Computed values

According to PET-OMAD-S (machine-learned potential), Y6P3TeS2 (space group C2/m, no. 12) (strained +2.25% in shear between [100] and [010]) (remark: without LO-TO splitting) has a highest optical phonon frequency at Γ of 357 cm^-1.
According to HSE06, InGaAl2O6 (space group R-3, no. 148) (-1% [0001] uniaxial strain) has a computed direct gap Eg,dir of 5.254 eV.
According to PBEsol, CuScSe2 (space group I-42d, no. 122) (remark: without LO-TO splitting) has a highest optical phonon frequency at Γ of 282 cm^-1.
At the rMS-RPBEl level, Ti6PdSb2 (space group P-62m) shows a heat of formation of -0.49 eV/atom.
At the PBEsol level, wurtsalt ZnZrN2 (space group P3m1) shows a heat of formation of -1.05 eV/atom.
At the SOGGA level, Zn2VO4 (space group Fd-3m) shows a computed electronic band gap of 0.00 eV.
At the HSE06 level, wurtzite boron phosphide (+0.75% (11-20) biaxial strain) shows a volume of 11.7 Å³/atom. Measurements on unstrained BP (F-43m) find a volume of 11.77 Å³/atom (diffraction).
According to AM05, CV2 (space group P-3m1) has a lowest optical-branch frequency at the BZ center (negative for an imaginary mode) of 225.4 cm^-1.
According to r2SCAN50, α-copper gallium oxide ((10-10) biaxial strain, ε∥ = +1%, ε⊥ = 0) has a computed electronic band gap of 5.68 eV. In experiments on unstrained CuGaO2 (R-3m), the band gap is 2.55 eV (powder, optical absorption).
According to HSE06, LiZnSn (space group F-43m, no. 216) has a bulk modulus of 39 GPa.
According to HSE06, Ag2AuSn2 (space group P3m1, no. 156) (at 3 GPa) has a volume of 21.4 Å³/atom.
According to HSE12, L12 FePd3 has a DOS within ~0.4 eV of EF of 0.324 states/eV per atom, a spin polarisation near the Fermi level of -37.22 %, a highest Γ-point phonon frequency of the simulation cell of 255.7 cm^-1 and a maximum local spin moment of 3.934 μ_B. As measured, it has an ordered moment of 2.7 μB (Cu3Au type, for Fe).